1. NaCl-type NaH (110), 8.5 Å thick layer: GGA-PBE electron affinity 1.43 eV
2. Sb₄S₃Se₃ (space group P2/m), sheet, 2 ML: HSE06@PBE electron affinity 4.79 eV
3. Al5GaN6, (10-10) film, about 9 Å thick ({11-20} on the underlying hexagonal axes), with In for the outermost Al: HSE06@PBE electron affinity 3.79 eV
4. Al2NP (space group P3m1), (11-20) surface, 5.2 Å film: GGA-PBE electron affinity 3.92 eV
5. zinc-blende InSb (space group F-43m), (110) surface, 13.8 Å film: DFT-LDA electron affinity 4.10 eV; vs experiment: electron affinity 4.59 eV (single crystal, (110) face, photoelectric threshold minus gap)
6. YAlN₂ (112̄0) (space group R3m), 5.1 Å thick layer: DFT-LDA electron affinity 2.92 eV
7. Si₃GeSn₂ (112̄0) (space group P3m1), H-passivated thin film, t = 6.1 Å: GGA-PBEsol electron affinity 3.45 eV
8. InI (010) (space group Cmcm), 12.5 Å thick layer: PBE0@PBE electron affinity 2.69 eV
9. CdZnTe2 (space group R3m), (11-20) surface, 4.4 Å film: GGA-PBEsol electron affinity 3.22 eV
10. CsKBr₂ (112̄0) (space group R3̄m), 7.5 Å thick layer: PBE+D3(BJ) electron affinity 1.64 eV
11. Al₅P₂As₃ (100) (space group I4̄m2), 7.9 Å thick layer: DFT-LDA electron affinity 4.57 eV
12. monoclinic InSe (space group C2/m), sheet, 2 layers: HSE06@PBE electron affinity 3.66 eV; vs experiment: InSe (layered, R3m): electron affinity 4.45 eV (few layers)
13. Ga₃Al₂As₄Sb (112̄0) (space group R3m), 8.2 Å thick layer: vdW-DF-cx electron affinity 3.98 eV
14. BAlAsSb (space group R3m), (11-20) surface, 3.8 Å film: HSEsol electron affinity 3.82 eV
15. Si (001) (space group C2/m), H-passivated thin film, t = 17.4 Å: GGA-PBE electron affinity 4.08 eV
16. Al₃PAs₂ (100) (space group I4̄m2), 8.0 Å thick layer: GGA-PBE electron affinity 4.25 eV